## 211 MAX phase Nb2AlC
GGA-PBE results
density of states within about 0.2 eV of the Fermi level: 0.406 states/eV per atom

## rock-salt YBi (space group Fm-3m)
r²SCAN+rVV10 results
density of states within about 0.2 eV of the Fermi level: 0.116 states/eV per atom
shear modulus (Hill average): 37.20 GPa
Young's modulus (Hill average): 92.62 GPa
elastic constant C11: 146.0 GPa
elastic constant C12: 17.82 GPa
elastic constant C44: 25.42 GPa

## NiAs-type MoN, +1.5% biaxial strain in (0001), no Poisson relaxation
SCAN results
density of states within about 0.2 eV of the Fermi level: 0.476 states/eV per atom
mean Fermi velocity: 6.955 10⁵ m/s

## GaIn2 (space group P-3m1)
PW91 results
density of states within about 0.2 eV of the Fermi level: 0.401 states/eV per atom
mean Fermi velocity: 12.70 10⁵ m/s

## intermetallic NbRu3Al2 (space group Cmmm, #65), [001] axis strained uniaxially by +1.2%
GGA-PBEsol results
density of states within about 0.2 eV of the Fermi level: 0.374 states/eV per atom
energy relative to the unstrained cell: 1.856 meV/atom
uniaxial stress, positive in tension: 3.628 GPa

## L10 NiCu (space group P4/mmm), +1% uniaxial strain along [110]
LDA results
remark: doubtful
density of states within about 0.2 eV of the Fermi level: 1.097 states/eV per atom

## PtIn2 (space group Fm-3m)
PBE+SOC results
density of states within about 0.2 eV of the Fermi level: 0.405 states/eV per atom
mean Fermi velocity: 10.44 10⁵ m/s

## FeIrP (space group Amm2)
GGA-PBE results
remark: doubtful
density of states within about 0.2 eV of the Fermi level: 0.393 states/eV per atom
spin polarisation near the Fermi level: -59.50 %

## ordered Ta0.5Nb0.5N (space group Imm2, #44), with the lattice vectors of TaWN2
SCAN results
density of states within about 0.2 eV of the Fermi level: 0.052 states/eV per atom

## intermetallic CoCuIn (space group P3m1, #156)
RPBE results
density of states within about 0.2 eV of the Fermi level: 0.732 states/eV per atom

## purple plague (AuAl2) (space group Fm-3m), -1% uniaxial strain along [111]
GGA-PBEsol results
density of states within about 0.2 eV of the Fermi level: 0.305 states/eV per atom
mean Fermi velocity: 10.79 10⁵ m/s
energy relative to the unstrained cell: 0.877 meV/atom
uniaxial stress, positive in tension: -1.497 GPa

## RuNiAl2 (space group P4/mmm), -0.8% biaxial strain in the (001) plane
LAK results
density of states within about 0.2 eV of the Fermi level: 0.335 states/eV per atom
mean Fermi velocity: 5.465 10⁵ m/s
energy relative to the unstrained cell: 1.780 meV/atom
mean in-plane stress, positive in tension: -2.867 GPa

## sodium iron arsenide NaFeAs (space group P4/nmm, #129)
revPBE results
remark: doubtful
density of states within about 0.2 eV of the Fermi level: 0.512 states/eV per atom

## indium sodium oxide InNaO (space group P4/mmm, #123), +2.25% biaxial strain in (110), no Poisson relaxation
GGA-PBEsol results
density of states within about 0.2 eV of the Fermi level: 0.222 states/eV per atom
energy relative to the unstrained cell: 8.229 meV/atom
mean in-plane stress, positive in tension: 3.472 GPa

## hafnium titanium vanadium nitride Hf2TiVN4 (space group P4mm, #99), under 2 GPa
SCAN results
density of states within about 0.2 eV of the Fermi level: 0.485 states/eV per atom

## intermetallic Na3In (space group I4/mmm, #139), under 6 GPa
GGA-PBEsol results
density of states within about 0.2 eV of the Fermi level: 0.455 states/eV per atom
mean Fermi velocity: 6.411 10⁵ m/s

## Ti3CN2 (space group Immm, #71)
GGA-PBEsol results
density of states within about 0.2 eV of the Fermi level: 0.364 states/eV per atom

## stannite-type Cu2MnSnS4, (110) biaxial strain, ε = +3%
GGA-PBEsol results
density of states within about 0.2 eV of the Fermi level: 0.135 states/eV per atom
spin polarisation near the Fermi level: 19.02 %
largest spin moment on one atom: 4.057 μB
energy relative to the unstrained cell: 12.69 meV/atom
mean in-plane stress, positive in tension: 3.512 GPa
measured: unstrained Cu2MnSnS4 (I-42m): ordered moment = 4.28 μB (single crystal, for Mn, 2 K, single-crystal neutron diffraction)

## tantalum tungsten selenide TaWSe4 (space group P-6m2, #187), (0001) biaxial strain, ε = +1%
r²SCAN results
density of states within about 0.2 eV of the Fermi level: 0.396 states/eV per atom

## intermetallic YHfCoNi (space group Pmc21, #26)
TPSS results
density of states within about 0.2 eV of the Fermi level: 0.771 states/eV per atom

## iron nickel nitride Fe3NiN (space group Pm-3m, #221)
GGA-PBE results
density of states within about 0.2 eV of the Fermi level: 0.988 states/eV per atom
spin polarisation near the Fermi level: -61.57 %
largest spin moment on one atom: 2.414 μB
Drude plasma energy (mean over directions): 3.752 eV
resistivity times mean free path, ρλ (mean over directions): 10.37 10⁻¹⁶ Ω m²

## ordered PtSe0.5Te0.5, free-standing 2D crystal, with the lattice vectors of Pt2STe
PBE+SOC results
density of states within about 0.2 eV of the Fermi level: 0.555 states/eV per atom

## cobalt palladium boride CoPdB (space group Ima2, #46)
BLYP results
density of states within about 0.2 eV of the Fermi level: 0.915 states/eV per atom
spin polarisation near the Fermi level: -41.83 %
largest spin moment on one atom: 0.824 μB

## Be (space group P42/mnm, #136)
GGA-PBE results
density of states within about 0.2 eV of the Fermi level: 0.092 states/eV per atom
energy relative to the bcc structure: -51.46 meV/atom